Simulation summary

Within WC, Ni$_4$AgCuSn$_2$ in R3m is found to have a theoretical band gap E$_g$ of 0.00 eV. WMoS3Se in P3m1 (-3% uniaxial strain along [0001]) was studied in r2SCAN, where its theoretical band gap E$_g$ equals 0.56 eV. Experiment gives Si3N4 (P31c) an optical gap of 5.6 eV (powder, diffuse reflectance edge). Within GLLB-SC, α-Si$_3$N$_4$ is found to have a theoretical band gap E$_g$ of 7.30 eV. V$_6$CN$_5$ in P2/m ((001)-plane biaxial strain: +2%) was studied in SCAN, where its theoretical band gap E$_g$ equals 0.00 eV. As measured, WS2 (P63/mmc) has a band gap of 1.32 eV (indirect, bulk). Within LDA, WS$_2$ in P6$_3$/mmc is found to have a theoretical band gap E$_g$ of 0.80 eV. When GaTe0.5Se0.5 (alloy, monoclinic, C2/m) is measured, the band gap is 1.8 eV (nanostructure, photoluminescence). ordered GaTe$_{0.5}$Se$_{0.5}$ in P3m1 was studied in GW (G₀W₀@PBE), where its theoretical band gap E$_g$ equals 0.95 eV. ordered In$_{0.5}$GaAl$_{0.5}$O$_3$ in Cm ((001)-plane biaxial strain: +1.6%) was studied in HSE06@PBE, where its theoretical band gap E$_g$ equals 3.10 eV. Within PBEsol, Cu2InAlO4 in P-3m1 is found to have a theoretical band gap E$_g$ of 0.68 eV. CaSc$_2$Ge$_2$ in P4mm was studied in PBEsol (remark: doubtful: the gap is so narrow that the bands may be crossed or inverted), where its theoretical band gap E$_g$ equals 0.12 eV. In2Ga2SSe3 in R3m was studied in PBE+D3(BJ), where its theoretical band gap E$_g$ equals 0.39 eV. As measured, Se (P3121) at ambient pressure has a band gap of 1.8 eV (298 K). Within HSE06@PBE, trigonal Se in P3221 (at 2 GPa) is found to have a theoretical band gap E$_g$ of 1.14 eV. Within HSEsol, ordered Hf$_{0.5}$Ti$_{0.5}$S$_2$ in P$\bar{4}$m2 is found to have a theoretical band gap E$_g$ of 0.99 eV. Within PBE0@PBE, HgZn3S4 in P3m1 is found to have a theoretical band gap E$_g$ of 2.59 eV. Experimentally, NaCl (Fm-3m) has a band gap of 8.8 eV (cubic). NaCl was studied in PBEsol, where its theoretical band gap E$_g$ equals 4.85 eV. CsAu2I3 in Cmcm was studied in HSE06@PBE, where its theoretical band gap E$_g$ equals 2.37 eV. ordered Cd$_{0.5}$Zn$_{0.5}$Se$_{0.5}$Te$_{0.25}$S$_{0.25}$ in P3m1 was studied in PBEsol, where its theoretical band gap E$_g$ equals 0.36 eV. Cd$_3$Hg$_3$Be$_5$ZnS$_{12}$ in P31m ((0001)-plane biaxial strain: -3%) was studied in LDA, where its theoretical band gap E$_g$ equals 0.44 eV. cubic PbTiO3 in Pm-3m (started as Pmmm) was studied in rVV10, where its theoretical band gap E$_g$ equals 1.60 eV. Within PBE, Sr$_2$RuNbO$_6$ in I4/m ((001)-plane biaxial strain: -1.5%) is found to have a theoretical band gap E$_g$ of 0.00 eV. AlB3N4 in Imm2 was studied in PBE+D3, where its theoretical band gap E$_g$ equals 3.06 eV. TiV$_2$RuO$_6$ in R3 was studied in PW91, where its theoretical band gap E$_g$ equals 0.00 eV. CuAlF4 in Cmmm was studied in GW (G₀W₀@LDA), where its theoretical band gap E$_g$ equals 3.49 eV. Within PBE, CdSnPAs in R3m (-2.4% [0001] uniaxial strain) is found to have a theoretical band gap E$_g$ of 0.00 eV. When Si (Fd-3m) is measured, the band gap is 1.12 eV (diamond cubic, 300 K, absorptance spectroscopy with Tauc analysis). diamond cubic Si in Fd-3m was studied in GW (G₀W₀@PBE), where its theoretical band gap E$_g$ equals 1.10 eV. When SnO2 (P42/mnm) is measured, the band gap is 3.5 eV (n-type electrode). rutile SnO$_2$ in P4$_2$/mnm ((001)-plane biaxial strain: -3%) was studied in PBE0, where its theoretical band gap E$_g$ equals 3.40 eV. Within HSE06@PBE, Zn2SSe in P-4m2 (-0.8% biaxial strain in the (001) plane) is found to have a theoretical band gap E$_g$ of 2.74 eV. In the lab, VC (Fm-3m) shows a band gap of 0 eV (NaCl type, a metal, no gap). Within rSCAN, rock salt VC in Fm$\bar{3}$m is found to have a theoretical band gap E$_g$ of 0.00 eV. CoAl3 in P4/mmm (+2.4% uniaxial strain along [100]) was studied in PBE, where its theoretical band gap E$_g$ equals 0.00 eV. Within MS2, SnHgSe$_2$ in P$\bar{4}$m2 is found to have a theoretical band gap E$_g$ of 0.00 eV. GaBi in F$\bar{4}$3m (lattice parameters set to GaSb values) was studied in HSE06, where its theoretical band gap E$_g$ equals 0.00 eV. CuO in P4$_2$/mmc was studied in LDA, where its theoretical band gap E$_g$ equals 0.00 eV. MgCd$_2$Sn$_3$O$_6$ in P3m1 was studied in RPBE, where its theoretical band gap E$_g$ equals 0.00 eV.